{"compound": "Al3RhCu2", "space_group": "P4/mmm", "method": "DFT-r2SCAN", "volume [Å³ per atom]": 13.0}
{"compound": "NbTaO4F2", "space_group": "Imm2", "method": "DFT-PBEsol", "volume [Å³ per atom]": 15.2}
{"compound": "Mg8Si3Ge", "space_group": "Pm-3m", "method": "vdW-DF", "volume [Å³ per atom]": 22.3}
{"compound": "Fe2MnB", "space_group": "I-4", "method": "DFT-r2SCAN", "volume [Å³ per atom]": 10.1}
{"compound": "Ga2AgCuPt4", "space_group": "Cmmm", "method": "PET-OMAD-S (machine-learned potential)", "volume [Å³ per atom]": 14.4}
{"compound": "SnPb3Se3Te", "space_group": "P4mm", "method": "PET-OMat-S (machine-learned potential)", "volume [Å³ per atom]": 31.1}
{"compound": "Ga3CuLa", "space_group": "I4mm", "method": "MACE-MPA-0 (machine-learned potential)", "volume [Å³ per atom]": 19.6, "expt.": "volume 19.17 Å³/atom (293 K, diffraction)"}
{"compound": "Sn3Ge2S2Se8", "space_group": "Cm", "method": "HSE06+D3", "volume [Å³ per atom]": 24.7}
{"compound": "Pt3Co2", "space_group": "Fmmm", "method": "PET-OMat-S (machine-learned potential)", "volume [Å³ per atom]": 13.9}
{"compound": "SrLi2AsH", "space_group": "Cmcm", "method": "DFT-HSE06", "volume [Å³ per atom]": 17.1}
{"compound": "Al4Pd3AgMg2", "space_group": "P1", "method": "DFT-PBEsol", "volume [Å³ per atom]": 16.2}
{"compound": "Zn4Sc5La", "space_group": "P4/mmm", "method": "MACE-MPA-0 (machine-learned potential)", "volume [Å³ per atom]": 21.2}